First-principles data

Q: What does DFT-PBEsol give for In3ScO6 [R-3]?
A: The ΔHf is -2.1 eV per atom.

Q: What does PET-OMat-S (machine-learned potential) give for FeNi7B4 [Cmm2]?
A: The GH is 95.19 GPa, the Young's modulus (Voigt–Reuss–Hill average) is 253.3 GPa, the Poisson's ratio (Hill) is 0.330, the polycrystalline P-wave velocity is 6.831 km s⁻¹, the polycrystalline shear wave velocity is 3.439 km s⁻¹ and the Debye temperature (elastic) is 556.8 K.

Task: estimate the DFT (LDA) result for IrNi₃Cu₄ [I4/mmm] (pressurized to 15 GPa).
Answer: DOS within ~0.2 eV of EF 1.423 states/eV per atom, near-EF spin polarization -24.72 % and maximum local spin moment 0.298 Bohr magnetons

Q: What does DFT (LDA) give for a 2D form of TiS₂?
A: The DOS within ~0.2 eV of EF is 0.249 states/eV per atom.

Q: What does DFT-PBEsol give for GdVO₄ [P4/nbm]?
A: The magnetic moment per atom is 1.2 μB per atom.

Q: What does DFT-PBEsol give for Mn7Pd9 [I4/mmm] (at 6 GPa) (remark: not the ground state)?
A: The cell volume per atom is 14 Å^3/atom.

As measured, unstrained SnSe2 (trigonal, P-3m1) has a density of 6.01 g/cm³.
Q: What does HSE06+D3 give for SnSe₂ [R3̄m] (uniaxially strained by +1% along [112̄0])?
A: The unit-cell edge length c is 19.38 angstrom, the ρ_calc is 5.607 g/cm3, the mean NN distance is 2.691 angstrom, the minimum distance from Se to its nearest neighbors is 2.691 angstrom, the maximum first-shell Se–neighbour separation r_max is 2.707 angstrom and the average transverse strain is -0.281 %.

Q: What does DFT-HSE06 give for PbHfS₃ [R3c] ((0001) in-plane biaxial strain of -1.6%)?
A: The theoretical bandgap is 1.8 eV.

Q: What does PBEsol+D3(BJ) give for beta-acetonitrile (C₂H₃N) [Cmc2₁]?
A: The theoretical smallest valence-to-conduction band gap at the same k-point is 6.759 eV.

Task: estimate the DFT-HSE06 result for Au₃Cd [I4/mmm] (uniaxially strained by +2% along [110]).
Answer: DOS within ~0.2 eV of EF 0.245 states/eV per atom and ⟨vF⟩ 15.66 10⁵ m/s

Q: What does GW (G0W0 from PBEsol) give for TlOBr [Pmmn]?
A: The theoretical bandgap is 1.2 eV.

Task: estimate the DFT-HSE06 result for MgHgGe₂P₄ [I4̄] (uniaxially strained by +2.4% along [001]).
Answer: cell parameter a 5.683 angstrom, unit-cell edge length c 11.03 angstrom, ρ_calc 4.607 g/cm3, mean NN distance 2.389 angstrom, minimum distance from P to its nearest neighbors 2.337 angstrom and maximum first-shell P–neighbour separation r_max 2.561 angstrom

Q: What does DFT-PBEsol give for VPt2Al4 [R-3m] (+3% uniaxial strain along [1-100], other dimensions held) (remark: not the ground state)?
A: The DOS within ~0.4 eV of EF is 0.506 states/eV per atom, the maximum local spin moment is 2.020 Bohr magnetons, the strain energy is 11.37 meV atom⁻¹ and the longitudinal stress in uniaxial tension (+) or compression (−) is 7.649 GPa.

Task: estimate the PET-OMAD-S (machine-learned potential) result for Ga₅Al₂P₄Sb₃ [R3m].
Answer: bulk modulus 63 GPa

Q: What does r2SCAN+rVV10 give for Si₂CN₄ [Aea2] (uniaxially strained by +1% along [010])?
A: The theoretical smallest valence-to-conduction band gap at the same k-point is 4.892 eV.

Q: What does DFT-r2SCAN give for AuCu₂GaS₄ [Ama2]?
A: The cell volume per atom is 19 Å^3/atom.

Q: What does PET-MAD-S 1.6 (machine-learned potential) give for Ag₂HgSiSTe₃ [Cm]?
A: The ΔHf is -0.2 eV per atom.

Task: estimate the PBEsol+DMFT result for Co6BSnPb [P42/mmc].
Answer: theoretical bandgap 0.0 eV

Task: estimate the DFT-PBEsol result for Cd₄ZnSeTe₄ [I4̄m2].
Answer: Debye temperature (elastic) 174.3 K

Task: estimate the DFT-PBEsol result for Ti₃Ru₂In₃ [P6̄2m].
Answer: cell volume per atom 17 Å^3/atom

Q: What does DFT-r2SCAN give for Ag₆HgGa [P4/mmm]?
A: The ρ_calc is 10.80 g/cm3, the mean NN distance is 2.881 angstrom and the average distance from the Hg site to its 12 nearest neighbors is 2.959 angstrom.

As measured, Ba2ScTaO6 (Fm-3m) has a band gap of 4.66 eV (powder, diffuse reflectance).
Task: estimate the PBE0 result for Ba₂ScTaO₆ [Pmm2].
Answer: theoretical bandgap 3.2 eV

Q: What does DFT-r2SCAN give for Zn₆SSe₂Te₃ [Pmm2]?
A: The cell volume per atom is 25 Å^3/atom.

In experiments on Ni2In (P63/mmc), the volume is 13.56 Å³/atom (diffraction).
Q: What does DFT-r2SCAN give for Ni2In [Cmcm]?
A: The cell volume per atom is 14 Å^3/atom.